Formula & Space group & Theory & Computed energy gap [eV] & lab value \\
\hline
orthorhombic BeAsP & Pna2$_1$ & HSE06 hybrid DFT & 2.01 & - \\
cubic stannic selenide & Fd$\bar{3}$m & HSE06 hybrid DFT & 1.03 & SnSe2 (phase not stated): band gap = 1.0 eV (indirect, bulk) \\
rhombohedral Mg$_2$TeI$_2$ & R3m & HSE06+D3 & 2.43 & - \\
rhombohedral SnBi$_2$S$_4$ & R$\bar{3}$m & HSE06 hybrid DFT & 1.12 & SnBi2S4 (hexagonal): band gap = 0.54 eV \\
rhombohedral BiAg$_3$O$_3$ & R3c & optB86b-vdW & 1.69 & - \\
rhombohedral ThSrAs$_2$ & R$\bar{3}$m & DD-RSH-CAM with spin-orbit coupling & 0.47 & - \\
tetragonal Al$_2$MgSiP$_4$ & I$\bar{4}$ & HSE06 hybrid DFT & 2.06 & - \\
GeS & P63mc & HSEsol & 2.56 & GeS (orthorhombic layered alpha-GeS, Pnma): band gap = 1.69 eV (0 K, optical absorption) \\
cubic distrontium germanide & Fm$\bar{3}$m & G0W0 with spin-orbit coupling & 0.98 & - \\
orthorhombic plumbic oxide & Pnma & HSE06 hybrid DFT & 0.58 & PbO2 (β, P42/mnm): optical gap = 1.7 eV \\
CsCdBr3 & P63/mmc & GW (G0W0 from r2SCAN) & 5.20 & optical gap = 4.1 eV (experimental value quoted from earlier work) \\
hexagonal AlMgB$_4$ & P6/mmm & r2SCAN meta-GGA & 0.00 & AlMgB4 (phase not stated): band gap = 0 eV (a metal, no gap) \\
SrCa7Sb8S16F8 & P1 & DD-r2SCANH with spin-orbit coupling & 1.57 & - \\
KGaTe2 & C2/c & r2SCAN+rVV10 & 1.63 & - \\
orthorhombic Ti$_2$AgLaO$_6$ & Cmmm & r2SCANh & 3.14 & - \\
rhombohedral indium(II) sulfide & R3m & HSE06 hybrid DFT & 1.66 & InS (orthorhombic, Pnnm): band gap = 2.11 eV (single crystal, 10 K, optical absorption) \\